Computed values

Ca1 N2 Si1 (space group Cmce)
functional: PBEsol
cell volume per atom: 12 A^3/atom
measured: Ca1 N2 Si1 (Pbca): volume 12.11 Å³/atom (150 K, diffraction)

Sc1 Ti1 Y1 (space group I4mm)
functional: optB88-vdW
cell volume per atom: 24 A^3/atom